DFT results

Cd3Pb3S2Se4 (space group P4mm) (ε_biax = -1.6% in the (110) plane) was studied in r2SCAN (remark: doubtful: the result may have an error that comes from the set-up or the analysis), where its distance from Pb to its farthest first-shell neighbor equals 3.146 angstrom.
In5N2As3 (space group C2) (ε_biax = -0.5% in the (001) plane) was studied in PBEsol, where its calculated band-gap energy equals 0.00 eV.
ordered Sn0.875Si0.125 (space group Cm) (ε_biax = -1.5% in the (001) plane) was studied in PBEsol, where its average volume per atom equals 32.1 A^3/atom.
Within PBE, CoFeB2 (space group Pmc21) (+2.4% uniaxial deformation along [001]) is found to have a DOS within ~0.2 eV of EF of 0.538 states/eV per atom, a spin polarization near EF of -59.18 %, a maximum spin magnetic moment on a single atom of 1.199 μB, a ΔE vs. the undeformed cell of 3.234 meV atom⁻¹ and a uniaxial normal stress (compression negative) of 5.702 GPa.
Within PBEsol, NbNaO3 (space group R3m) (+1.6% uniaxial deformation along [0001]) is found to have a unit-cell parameter a of 5.543 angstrom, a c-axis lattice parameter of 6.994 angstrom, a crystallographic density Dx of 4.387 g/cm^3, a mean NN distance of 2.000 angstrom, a d_min(Na–first shell) of 2.514 angstrom and a distance from Na to its farthest first-shell neighbor of 2.514 angstrom. When unstrained NbNaO3 (orthorhombic, Pbcm) is measured, the density is 4.55 g/cm³.
SnZnN2 (space group R-3m) was studied in PBEsol, where its average volume per atom equals 11.2 A^3/atom.
Pb3Si3C2 (space group P3m1) was studied in MS2, where its calculated band-gap energy equals 0.00 eV.
Within MACE-MPA-0+D3(BJ) (machine-learned potential), B3N2P (space group Amm2) is found to have an average volume per atom of 10.9 A^3/atom.
Within HSE06, ZrTiO4 (space group Cmmm) is found to have a calculated band-gap energy of 3.63 eV. As measured, ZrTiO4 (alloy, Pbcn) has a band gap of 3.65 eV (diffuse reflectance at room temperature).
Sn4WS10 (space group P-3m1) was studied in rVV10, where its crystallographic density Dx equals 4.799 g/cm^3, its mean NN distance equals 2.583 angstrom, its unit-cell parameter a equals 3.658 angstrom, its c-axis lattice parameter equals 29.24 angstrom and its mean distance between the tungsten site and the 6 closest atoms equals 2.515 angstrom.
Within PET-MAD-S 1.6 (machine-learned potential), Pb2SeTe (space group Pm) is found to have an average volume per atom of 32.4 A^3/atom.
CSi3 (space group Pmma) was studied in r2SCAN, where its crystallographic density Dx equals 2.592 g/cm^3, its mean NN distance equals 1.998 angstrom, its unit-cell parameter a equals 3.542 angstrom, its length of lattice vector b equals 7.126 angstrom, its c-axis lattice parameter equals 4.887 angstrom and its mean distance between the carbon site and the 4 closest atoms equals 1.954 angstrom.
YGaIn2N4 (space group Pm) (+2% uniaxial deformation along [001]) was studied in SevenNet-l3i5 (machine-learned potential), where its average volume per atom equals 15.5 A^3/atom.
Fe4Rh (space group R-3m) was studied in PBEsol (remark: doubtful), where its average volume per atom equals 12.0 A^3/atom.
Within r²SCAN+rVV10, ordered Cs0.5Rb0.5SrCl3 (space group Amm2) is found to have a calculated band-gap energy of 5.90 eV.
Within LDA, NiCo2Fe (space group P3m1) (remark: doubtful: it includes the strain energy of another functional's geometry) is found to have a formation enthalpy of 0.07 eV per atom.